crystal & space group & functional & remark & result & expt. \\
\hline
MoTeO6 & Pc & DFT (r2SCAN) & - & calculated E_g (direct) 2.32 eV & - \\
trigonal Na3H3TeSe2 & P3m1 & hybrid DFT (HSE06) & - & calculated E_g (direct) 2.94 eV & - \\
tetragonal Mg5Ca7Te4O24 & P-4 & hybrid DFT (HSE06) & - & calculated E_g (direct) 5.07 eV; calculated band-gap energy (incl. SOC) 5.07 eV & - \\
orthorhombic HgNH2Cl & Pmma & hybrid DFT (HSE06) & - & calculated E_g (direct) 3.98 eV & - \\
tetragonal AuHgAgI4 & I-4 & r2SCAN+rVV10 & - & calculated E_g (direct) 1.18 eV & - \\
tetragonal HgAg2I4 & - & HSE06+D3 & - & calculated E_g (direct) 2.24 eV; theoretical density 6.27 g cm⁻³; energy above the convex hull of competing phases 1 meV atom⁻¹ & density 6.02 g/cm³; HgAg2I4 (I-4): band gap 2.45 eV (nanostructure, diffuse reflectance) \\
monoclinic KCN4 & C2/m & HSE06+D3 & - & calculated E_g (direct) 5.73 eV; theoretical density 2.17 g cm⁻³; energy above the convex hull of competing phases 126 meV atom⁻¹ & - \\
tetragonal Be4P2Se & I-4m2 & r2SCANh & - & calculated E_g (direct) 2.31 eV; theoretical density 2.95 g cm⁻³ & - \\
rhombohedral Ba2NBr & R-3m & r2SCAN+rVV10 & - & calculated E_g (direct) 1.22 eV & - \\
rhombohedral As2Se3 & R-3m & hybrid DFT (HSE06) & - & calculated E_g (direct) 0.81 eV & As2Se3 (phase not stated): smallest direct gap 2.0 eV (single crystal, 300 K, optical absorption) \\
orthorhombic Bi3TlO4I2 & Amm2 & hybrid DFT (HSE06) & - & calculated E_g (direct) 2.99 eV & - \\
monoclinic TaO3CN & C2 & r2SCAN+rVV10 & - & calculated E_g (direct) 2.48 eV & - \\
monoclinic TmLiO2 & P21/c & DFT (r2SCAN) & 4f levels left out & calculated E_g (direct) 5.03 eV & - \\
tetragonal PdAgCs2I5 & P4/mmm & hybrid DFT (HSE06) & - & calculated E_g (direct) 1.36 eV & - \\
NaBr & P63/mmc & DFT (r2SCAN) & - & calculated E_g (direct) 4.67 eV & NaBr (NaCl structure, Fm-3m): band gap 7.5 eV \\
rhombohedral Ba3SiO & R-3c & hybrid DFT (HSE06) & - & calculated E_g (direct) 0.45 eV; theoretical density 4.93 g cm⁻³; energy above the convex hull of competing phases 1 meV atom⁻¹ & - \\
KAg3O2 & Fd-3m & hybrid DFT (HSE06) & - & calculated E_g (direct) 1.28 eV & - \\
monoclinic MoZnSr2N4 & P21/m & BEEF-vdW & - & calculated E_g (direct) 1.66 eV & - \\
KGeP & P63mc & hybrid DFT (HSE06) & - & calculated E_g (direct) 1.62 eV & - \\
Rb2PtH3At3 & P31m & hybrid DFT (HSE06) & - & calculated E_g (direct) 3.85 eV & - \\
hexagonal MoRb6N4 & P63mc & hybrid DFT (HSE06) & - & calculated E_g (direct) 1.34 eV & - \\
tetragonal CdNa2GeS4 & I-4 & hybrid DFT (HSE06) & - & calculated E_g (direct) 3.41 eV & - \\
rhombohedral Mg4CaO5 & R-3m & hybrid DFT (HSE06) & - & calculated E_g (direct) 6.14 eV; theoretical density 3.56 g cm⁻³; energy above the convex hull of competing phases 65 meV atom⁻¹ & - \\
tetragonal MoSnO4 & I41/a & hybrid DFT (HSE06) & - & calculated E_g (direct) 2.46 eV & - \\
K2Hf(BO3)2 & P21/m & hybrid DFT (HSE06) & - & calculated E_g (direct) 5.97 eV; calculated band-gap energy (incl. SOC) 5.97 eV & - \\
RaBaN2H2 & P4mm & hybrid DFT (HSE06) & - & calculated E_g (direct) 2.29 eV; calculated band-gap energy (incl. SOC) 2.16 eV & - \\
tetragonal ReTlO4 & - & hybrid DFT (HSE06) & - & calculated E_g (direct) 4.12 eV & - \\
tetragonal CaLi2GeO4 & I-42m & hybrid DFT (HSE06) & - & calculated E_g (direct) 6.22 eV; theoretical density 3.63 g cm⁻³; energy above the convex hull of competing phases -5 meV atom⁻¹ & - \\
trigonal HfRb2F6 & P-3m1 & hybrid DFT (HSE06) & - & calculated E_g (direct) 9.30 eV; theoretical density 4.72 g cm⁻³ & - \\
NaPS3 & R3c & hybrid DFT (HSE06) & - & calculated E_g (direct) 3.27 eV & - \\
monoclinic NaSbS2 & C2/c & hybrid DFT (HSE06) & - & calculated E_g (direct) 1.28 eV & NaSbS2 (alloy, Fm-3m): smallest direct gap 2.0 eV (film, optical absorption) \\
tetragonal Na2O2 & P4/mbm & hybrid DFT (HSE06) & - & calculated E_g (direct) 3.98 eV & - \\